Task: estimate the GGA-PBEsol result for monoclinic In2O3 [C2/m] (remark: without LO-TO splitting).
Answer: ω_max(Γ) 627 1/cm
As measured, In2O3 (cubic bixbyite, Ia-3) has a highest zone-centre phonon of 636.2 cm⁻¹ (single crystal, 10 K, Raman spectroscopy).

Task: estimate the HSE result for monoclinic NbCo [P2/m] (remark: without LO-TO splitting).
Answer: ω_max(Γ) 243 1/cm

Q: What does GGA-PBEsol give for monoclinic CaZn2Ge2 [C2/m] (remark: without LO-TO splitting)?
A: The ω_max(Γ) is 245 1/cm.

Task: estimate the r²SCAN result for tetragonal RbNa2SbO4 [I-42m] (remark: without LO-TO splitting).
Answer: ω_max(Γ) 719 1/cm

Q: What does r²SCAN give for trigonal Ba3SrTa2O9 [P-3m1] (-1% biaxial strain in the (0001) plane) (remark: without LO-TO splitting)?
A: The ω_max(Γ) is 844 1/cm.

Q: What does r²SCAN give for Pd4Ni [Immm] (remark: without LO-TO splitting)?
A: The ω_max(Γ) is 212 1/cm.

Q: What does r²SCAN give for orthorhombic SrMn2NAs [Cmcm] (on the lattice of CaMn2NAs) (remark: without LO-TO splitting)?
A: The ω_max(Γ) is 716 1/cm.

Task: estimate the MACE-MPA-0 (machine-learned potential) result for monoclinic RbTlTeSe4 [Cm] (remark: without LO-TO splitting).
Answer: ω_max(Γ) 206 1/cm

Task: estimate the r²SCAN result for Sn3GeSi2 [Imm2] (remark: without LO-TO splitting).
Answer: ω_max(Γ) 352 1/cm

Q: What does r²SCAN give for tetragonal Fr2AsOCl4F [I4mm] (-1.6% uniaxial strain along [001]) (remark: without LO-TO splitting)?
A: The ω_max(Γ) is 856 1/cm.

Task: estimate the r2SCAN+D3(BJ) result for monoclinic Hf2PtSe3STe2 [Cm] (+2% biaxial strain in the (001) plane) (remark: without LO-TO splitting).
Answer: ω_max(Γ) 346 1/cm

Task: estimate the GGA-PBEsol result for tetragonal Sr2Ir2GaGe [P4mm] (remark: without LO-TO splitting).
Answer: ω_max(Γ) 232 1/cm

Task: estimate the GGA-PBEsol result for trigonal EuMn2P2 [P-3m1] (on the lattice of EuMn2As2) (remark: without LO-TO splitting).
Answer: ω_max(Γ) 359 1/cm

Q: What does N12 give for Hf2WN [Immm] (remark: without LO-TO splitting)?
A: The ω_max(Γ) is 748 1/cm.

Q: What does DFT-LDA give for cubic PdIn2F6 [Fm-3m] (remark: without LO-TO splitting)?
A: The ω_max(Γ) is 583 1/cm.

Q: What does r2SCAN+rVV10 give for Hf4Si3GeS4 [I-42m] (on the lattice of Nb4Si3GeS4) (remark: without LO-TO splitting)?
A: The ω_max(Γ) is 442 1/cm.

Task: estimate the r²SCAN result for 2H-SiC (+0.8% uniaxial strain along [1-100]) (remark: without LO-TO splitting).
Answer: ω_max(Γ) 845 1/cm
Measurements on unstrained SiC (3C (zinc blende), F-43m) find a highest zone-centre phonon of 797.5 cm⁻¹ (292 K, FTIR reflectance).

Task: estimate the HSE result for MgHfO3 [Cmcm] (remark: without LO-TO splitting).
Answer: ω_max(Γ) 705 1/cm

Task: estimate the PET-OMAD-S (machine-learned potential) result for rock-salt InN [Fm-3m] (+1% uniaxial strain along [111]) (remark: without LO-TO splitting).
Answer: ω_max(Γ) 287 1/cm
Experimentally, InN (F-43m) has a highest zone-centre phonon of 457 cm⁻¹ (film, Raman scattering).

Q: What does SevenNet-0 (machine-learned potential) give for orthorhombic Ti5Ga [Cmmm] (remark: doubtful: it relaxed to a cell whose proportions differ from the given one's by over 8%; without LO-TO splitting)?
A: The ω_max(Γ) is 176 1/cm.

Task: estimate the r²SCAN result for tetragonal Ti3RhNi2 [P4/mmm] (remark: without LO-TO splitting).
Answer: ω_max(Γ) 271 1/cm

Task: estimate the r²SCAN result for tetragonal GeSi5 [I-4m2] (remark: without LO-TO splitting).
Answer: ω_max(Γ) 505 1/cm

Q: What does GGA-PBEsol give for orthorhombic V3Mo [Cmcm] (remark: without LO-TO splitting)?
A: The ω_max(Γ) is 294 1/cm.

Task: estimate the GGA-PBEsol result for scheelite ScVO4 (-1.5% biaxial strain in the (001) plane) (remark: without LO-TO splitting).
Answer: ω_max(Γ) 839 1/cm
When unstrained ScVO4 (I41/a) is measured, the highest zone-centre phonon is 826.1 cm⁻¹ (powder, Raman).

Q: What does HSE give for rhombohedral ordered PbS0.25Se0.5Te0.25 [R3m] (+1.5% biaxial strain in the (11-20) plane) (remark: without LO-TO splitting)?
A: The ω_max(Γ) is 200 1/cm.

Task: estimate the GGA-PBEsol result for tetragonal Ru2Ir3Ag [P4/mmm] (remark: without LO-TO splitting).
Answer: ω_max(Γ) 256 1/cm

Q: What does GGA-PBEsol give for TiCu3 [Pmmn] (-1% uniaxial strain along [100]) (remark: without LO-TO splitting)?
A: The ω_max(Γ) is 281 1/cm.

Task: estimate the GGA-PBEsol result for orthorhombic Ti3GaC [Cmcm] (-2.4% uniaxial strain along [001]) (remark: without LO-TO splitting).
Answer: ω_max(Γ) 665 1/cm

Q: What does GGA-PBEsol give for zinc-blende GaN [F-43m] (at 6 GPa) (remark: without LO-TO splitting)?
A: The ω_max(Γ) is 558 1/cm.
In the lab, GaN (F-43m) at ambient pressure shows a highest zone-centre phonon of 552 cm⁻¹.

Q: What does r²SCAN give for trigonal CsMgSbBr6 [P312] (remark: without LO-TO splitting)?
A: The ω_max(Γ) is 245 1/cm.

Task: estimate the r²SCAN result for orthorhombic tridymite (SiO2) [C222_1] (-1% biaxial strain in the (001) plane) (remark: without LO-TO splitting).
Answer: ω_max(Γ) 1260 1/cm
Measurements on unstrained SiO2 (rutile (stishovite), P42/mnm) find a highest zone-centre phonon of 967 cm⁻¹ (Raman scattering).

Q: What does PET-OMat-S (machine-learned potential) give for orthorhombic FeAl [Imma] (remark: without LO-TO splitting)?
A: The ω_max(Γ) is 371 1/cm.